First-principles data

- CFN (Imm2, #44), at 1 GPa: HSE06+D3 average volume per atom 15.3 Å^3/atom
- K5PtAuO2 (P4/mmm, #123): LDA (remark: doubtful: the gap is so narrow that the bands may be crossed or inverted) calculated minimum direct band gap 0.211 eV
- V5MoSi2 (P-4m2, #115): mBEEF density of states N(E) averaged over approximately EF ± 0.2 eV 1.174 states/eV per atom
- Ba3In2O6 (I4/mmm, #139), +1.5% uniaxial strain along [100]: LAK calculated energy gap 1.56 eV; vs experimental value: unstrained Ba3In2O6 (tetragonal, I4/mmm): band gap 2.8 eV (powder)
- CaFeOTe (P21/m), +2% biaxial strain in the (001) plane, other dimensions held: B3PW91 maximum local spin moment 3.500 Bohr magnetons
- MgNa2SnSe4 (I-4): HSE06 (remark: doubtful: it relaxed to a cell whose proportions differ from the given one's by over 8%) Debye temperature from elastic constants 165.1 K
- MgZnSSe (R3m, #160), +2% biaxial strain in the (10-10) plane: PBEsol strain perpendicular to the (10-10) plane -1.840 %
- thortveitite-type scandium pyrogermanate, at 3 GPa: HSE06 onset energy of strong light absorption (abs. coeff. 10/μm) 7.016 eV, reflectance R at λ = 589 nm 7.884 %, 589 nm refractive index 1.781, 589 nm extinction coefficient 0.000, 193 nm refractive index 2.157, 193 nm extinction coefficient 0.001; vs experimental value: Sc2Ge2O7 (C2/m) at ambient pressure: refractive index 1.847
- La4Al3Ga (C2/m): r2SCAN+SOC density of states N(E) averaged over approximately EF ± 0.2 eV 0.440 states/eV per atom
- Ga8TeSe4S3 (P3m1, #156), -1.6% biaxial strain in the (0001) plane: PET-OMAD-S+D3(BJ) (machine-learned potential) average volume per atom 21.9 Å^3/atom
- Ca2LuPd7P3 (I-4m2, #119): MACE-MPA-0 (machine-learned potential) (remark: without LO-TO splitting) highest phonon wavenumber at q = 0 (without LO–TO splitting) 296 cm-1
- Sn2BO3Br (P321, #150): r²SCAN calculated energy gap 2.81 eV
- K2NaFeBr6 (Fm-3m): PBEsol+SOC (remark: not the ground state) maximum local spin moment 3.761 Bohr magnetons, magnitude of the largest atomic orbital magnetic moment 0.065 Bohr magnetons
- CrTi3C2N2 (P3m1, #156), on the lattice of CrMo3C2N2: r²SCAN density of states N(E) averaged over approximately EF ± 0.2 eV 0.409 states/eV per atom
- Cs2HgSnS4 (C2, #5): MACE-MPA-0 (machine-learned potential) average volume per atom 33.8 Å^3/atom
- Ge3As2Sb (C2/m, #12): HSE06+D3 calculated minimum direct band gap 0.625 eV
- LaRhSi2 (Cmcm), +1% uniaxial strain along [010]: r²SCAN density of states N(E) averaged over approximately EF ± 0.2 eV 0.507 states/eV per atom, energy difference ΔE with respect to the unstrained lattice 0.770 meV atom⁻¹, applied uniaxial stress (σ > 0 for tension) 1.435 GPa
- MnCo3 (P63/mmc), +2% biaxial strain in the (0001) plane, other dimensions held: MACE-MPA-0 (machine-learned potential) energy difference ΔE with respect to the unstrained lattice 8.141 meV atom⁻¹, average in-plane normal stress (+ tensile, − compressive) 5.645 GPa
- AgCu2Cl4 (P-42m, #111), at 1 GPa: r²SCAN calculated energy gap 0.00 eV
- Cd4GeTe5 (R-3m): SevenNet-l3i5 (machine-learned potential) bulk modulus K 48 GPa
- silver tricyanomethanide (Ima2, #46): r2SCAN+D3(BJ) unit cell dimension a 7.844 Å, cell length b 9.505 Å, lattice constant c 6.384 Å, ρ_calc 2.762 g/cm3, mean distance to the closest neighbouring atom 1.312 Å; vs experimental value: a = 8.064, b = 9.777, c = 6.279 Å (single crystal, 100 K, single-crystal X-ray diffraction, on the paper's own axes)
- Y2ZnHfO6 (C2/m): r²SCAN E_f -3.38 eV per atom
- aluminum arsenide, -2% biaxial strain in the (001) plane: GFN1-xTB (tight binding) energy difference ΔE with respect to the unstrained lattice 4.532 meV atom⁻¹, average in-plane normal stress (+ tensile, − compressive) -1.727 GPa
- BaAgPb6 (P4/mmm, #123), on the lattice of BaAgIn6: r²SCAN (remark: doubtful) density of states N(E) averaged over approximately EF ± 0.2 eV 0.342 states/eV per atom